| Formula | Symmetry | Case | Theory | Remark | Result | measured |
|---|---|---|---|---|---|---|
| silicon tetrachloride | I4̄3m | - | vdW-DF2 | - | calculated direct band gap 5.349 eV | - |
| 2H-TaS2 | P63/mmc | - | r2SCAN+rVV10 | - | density of states within about 0.2 eV of the Fermi energy 0.755 states/eV per atom | - |
| BeCd₅Te₆ | P3m1 | - | HSE06 | - | calculated direct band gap 1.695 eV | - |
| Si₅C₂Sn₃ | Cm | - | PBEsol | - | cell volume per atom 18.5 Å3/atom | - |
| Ga₂Al₂N₃P | Cm | - | PET-OMat-S (machine-learned potential) | - | bulk modulus 131 GPa | - |
| MnPd | P4/mmm | ε_biax = +3% in the (001) plane | PBEsol | not the ground state; doubtful | c 3.216 Å | unstrained MnPd (P4/mmm): a = 2.877, c = 3.585 Å (diffraction) |
| Sr₂NiTaO₆ | Fm3̄m | collinear AFM, moments changing sign from one (111) plane to the next | PBEsol | - | magnetization M 0.00 μ_B/atom | - |
| CdSn₅O₆ | - | free-standing 2D crystal | r2SCAN | doubtful | electron affinity 3.24 eV | - |
| TaCo₅Al₄ | P4/mmm | external pressure of 3 GPa | r2SCAN | - | length of lattice vector a 2.782 Å; c 14.97 Å; ρ 8.365 g/cc; average nearest-neighbor distance 2.442 Å; minimum distance from Al to its nearest neighbors 2.415 Å; longest Al–neighbour distance in the first coordination sphere 2.449 Å | - |
| Si2H4O2SSe | Pc | - | HSE06+D3 | - | cell volume per atom 14.6 Å3/atom | - |
| TaVGe | P-62m | - | PBEsol | - | density of states within about 0.2 eV of the Fermi energy 0.767 states/eV per atom; spin polarization P close to the Fermi level -28.69 %; maximum site-projected spin moment 0.886 Bohr magnetons | - |
| silica | P2₁/c | - | TASK | - | harmonic mean of the directional hole effective masses 3.246 m₀ | - |
| Ti3Pd3Si2Ge | P-6 | - | MACE-MPA-0 (machine-learned potential) | - | formation energy per atom -0.76 eV per atom | - |
| V₄GaB | P4/mcc | - | r2SCAN | - | density of states within about 0.4 eV of the Fermi energy 0.624 states/eV per atom | - |
| MnFeHfSn₂ | I4̄m2 | - | PET-OMat-S (machine-learned potential) | - | elastic constant C11 81.16 GPa; elastic constant C12 127.6 GPa; elastic constant C13 70.07 GPa; elastic constant C33 134.5 GPa; elastic constant C44 24.26 GPa | - |
| Rb2CaCl2Br2 | I4/mmm | - | r2SCAN | - | elastic constant C33 35.28 GPa; elastic constant C44 5.16 GPa; isotropic Poisson ratio (VRH) 0.293; longitudinal sound speed in the polycrystalline material 3.278 km s⁻¹; S-wave velocity of the polycrystalline material 1.773 km s⁻¹; Debye temperature derived from elastic moduli 179.6 K | - |
| MgCd4Zn2Te7 | Imm2 | +2% uniaxial strain along [100] | PBEsol | - | harmonic mean of the directional hole effective masses 0.199 m₀; ΔE vs. the undeformed cell 1.633 meV atom⁻¹; σ (uniaxial, tension positive) 0.855 GPa | - |
| AuCd-type NbPt | - | under +3.6% shear between [010] and [001] | HSE06 | - | calculated energy gap 0.00 eV | unstrained NbPt (phase not stated): band gap 0 eV (a metal, no gap) |
| α-iron | - | ε_biax = +2% in the (110) plane | PBEsol | - | magnetization M 2.15 μ_B/atom | unstrained Fe (bcc, Im-3m): saturation moment per atom 2.2 μB |
| chalcopyrite cadmium germanium arsenide | I4̄2d | - | MACE-MPA-0 (machine-learned potential) | - | cell volume per atom 26.3 Å3/atom | - |
| In₂GaTeSe₂ | Cm | [100] axis strained by -3%, remaining dimensions unchanged | r2SCAN+D3(BJ) | - | ΔE vs. the undeformed cell 6.566 meV atom⁻¹; σ (uniaxial, tension positive) -2.318 GPa | - |
| cadmium iodide | - | free-standing 2D crystal | GLLB-SC | - | effective mass of electrons 0.49 m₀ | - |
| Nb₄W₂CoNi | R3̄m | ε_biax = +2% in the (0001) plane | r2SCAN+rVV10 | - | magnetization M 0.35 μ_B/atom | - |
| InGa2BSb4 | R3m | - | PBEsol | without LO-TO splitting | highest optical phonon frequency at Γ 536 cm^-1 | - |
| CsHgInCl₆ | P312 | - | SCAN | - | effective mass of electrons 0.78 m₀ | - |
| FeCoNi₂ | I4/mmm | ε_biax = -1.2% in the (001) plane | r2SCAN | - | calculated energy gap 0.00 eV | - |
| C4H5BrN2O | P-1 | at 1 GPa | PET-OMat-S+D3(BJ) (machine-learned potential) | without LO-TO splitting | highest optical phonon frequency at Γ 3537 cm^-1 | - |
| C₇H₅NS₅ | P1̄ | [100] axis strained by -1.5%, remaining dimensions unchanged | r2SCAN+D3(BJ) | - | effective mass of electrons 1.51 m₀ | - |
| Co2CuAl4 | C2/m | - | HSE06 | - | magnetization M 0.40 μ_B/atom | - |
| V₃C | Pnma | - | r2SCAN | - | density of states within about 0.4 eV of the Fermi energy 0.755 states/eV per atom; energy per atom referenced to the Cmcm structure 24.22 meV atom⁻¹ | - |
| Mg2Ta2O7 | Fd-3m | - | vdW-DF2 | - | harmonic mean of the directional hole effective masses 1.571 m₀; isotropic shear modulus μ (Hill approximation) 83.97 GPa; Hill Young's modulus EH 208.2 GPa; elastic constant C11 260.5 GPa; elastic constant C12 69.67 GPa | - |
| Co₃RhAl₄ | Im3̄m | - | MACE-MPA-0 (machine-learned potential) | - | lowest zone-center optical phonon frequency (negative if imaginary) 161.6 cm^-1 | - |